First-principles data

Ir3Ga (P6_3/mmc) by PBE -> DOS near E_F (about ±0.2 eV) 0.984 states/eV per atom
Zn2GaAl3O8 (Cm), -3% uniaxial strain parallel to [001] by HSE06@PBE -> calculated minimum vertical band gap 4.024 eV
NaBiTi2O6 (R3) by r2SCAN -> electron band mass 1.52 m0
gamma-H2CdO2, +1% uniaxial strain parallel to [100] by LDA -> calculated energy band gap 1.5 eV; vs experiment: H2CdO2 (P-3m1): band gap = 4.45 eV (nanostructure, 40 nm, optical absorption)
AgAuF4 (I4/mcm), biaxially strained by -2% in the (001) plane by r2SCAN -> V/N 14 Å³ per atom; vs experiment: unstrained AgAuF4 (I4/mcm): volume = 15.12 Å³/atom (diffraction)
Na4CoSn2 (C2/m) by PBE -> net magnetic moment μ 0.0 μ_B/atom
Bi4PO4I (C2/m), biaxially strained by +1% in the (010) plane by PBEsol -> V/N 20 Å³ per atom
CdZn2SeTe2 (Cm), +1.2% biaxial strain in the (010) plane by r2SCAN -> longest Se–neighbour distance in the first coordination sphere 2.682 Å, strain along the (010) plane normal -0.896 %
TaAsBr (P-3m1), with the lattice vectors of TaPBr by PBE+D3(BJ) -> avg. NN distance r_NN 2.613 Å, mean distance between the arsenic site and the 6 closest atoms 2.707 Å
Au4In7Bi (Amm2), +1.6% biaxial strain in the (100) plane by PET-OMat-S (machine-learned potential) -> strain-induced change in total energy 2.221 meV per atom, average in-plane normal stress (+ tensile, − compressive) 0.835 GPa
Fe4Co3Pt (P4/mmm), biaxially strained by +2% in the (100) plane by PET-OMat-S (machine-learned potential) -> V/N 12 Å³ per atom
KYTi2O6 (P4/mmm), at 1.5 GPa by PBE -> lattice parameter a 3.889 Å, cell length c 7.751 Å, calculated density 4.530 g/cm3, avg. NN distance r_NN 2.090 Å, shortest Ti–neighbor distance in the first coordination shell 1.928 Å, longest Ti–neighbour distance in the first coordination sphere 1.960 Å
CrVO4-type FeVO4 by PBEsol -> longest V–neighbour distance in the first coordination sphere 1.771 Å
Cs2In2Br3F3 (R3m), under biaxial strain of +3.6% in the (0001) plane, other dimensions fixed by LDA -> calculated energy band gap 2.5 eV
LaYAl2O6 (I-42m), -1.5% uniaxial strain parallel to [001] by r2SCAN -> calculated energy band gap 4.3 eV
Mo4Se4TeS3 (Cm), +2% uniaxial strain parallel to [100] by GFN1-xTB (tight binding) -> electron band mass 0.93 m0
SrCd2As2 (P-3m1), +3% uniaxial strain parallel to [1-100] by PBEsol (remark: doubtful: the gap is so narrow that the bands may be crossed or inverted) -> calculated energy band gap 0.0 eV
AuInHf2O6 (P4/mmm) by SCAN (remark: doubtful) -> DOS near E_F (about ±0.2 eV) 0.192 states/eV per atom
InGaN2 (P3m1) by AM05 -> V/N 13 Å³ per atom
SnZnTe2, 2D sheet by HSE06@PBE -> calculated minimum vertical band gap 1.937 eV
antifluorite K2ReBr6 by PBE (remark: not the ground state) -> maximum spin magnetic moment on a single atom 1.935 μ_B
Hf2ZrTi2N5 (Imm2), +3% biaxial strain in the (001) plane by vdW-DF-cx -> V/N 11 Å³ per atom
SnGeO4 (Pmn2_1), biaxially strained by -0.8% in the (001) plane by HSE06@PBE -> calculated minimum vertical band gap 2.477 eV
NiSi (Pmmn) by PBEsol -> lattice parameter a 2.962 Å, unit cell dimension b 3.257 Å, cell length c 4.682 Å, calculated density 6.380 g/cm3, avg. NN distance r_NN 2.338 Å, shortest Si–neighbor distance in the first coordination shell 2.338 Å; vs experiment: a = 3.027 Å (powder XRD, on the paper's own axes); NiSi (Pnma): density = 5.92 g/cm³
ScInGaN3 (Imm2), biaxially strained by +2.4% in the (001) plane by optB88-vdW -> strain-induced change in total energy 6.861 meV per atom, average in-plane normal stress (+ tensile, − compressive) 3.114 GPa
YAl2N3 (Cmc2_1) by LDA -> V/N 12 Å³ per atom
In2BAl3N6 (Cm) by PBEsol -> electron band mass 0.26 m0
Sr2ScTaO6 (P4/mmm) by r2SCAN -> calculated minimum vertical band gap 1.855 eV
Pb2TiSnO6 (Fm-3m), +1% uniaxial strain parallel to [110] by PBE -> calculated density 8.443 g/cm3, avg. NN distance r_NN 2.147 Å, shortest Pb–neighbor distance in the first coordination shell 2.782 Å, longest Pb–neighbour distance in the first coordination sphere 2.947 Å, average lateral strain -0.293 %
C54 TiSi2 (Fddd), biaxially strained by -1% in the (001) plane by PBE -> longest Si–neighbour distance in the first coordination sphere 2.773 Å, strain along the (001) plane normal 0.248 %
La2O3 (P6/mmm), biaxially strained by +1% in the (0001) plane by MACE-MPA-0 (machine-learned potential) -> V/N 23 Å³ per atom; vs experiment: unstrained La2O3 (Ia-3): volume = 18.62 Å³/atom (diffraction)
GaAlPSb (P3m1) by LDA -> calculated energy band gap 0.0 eV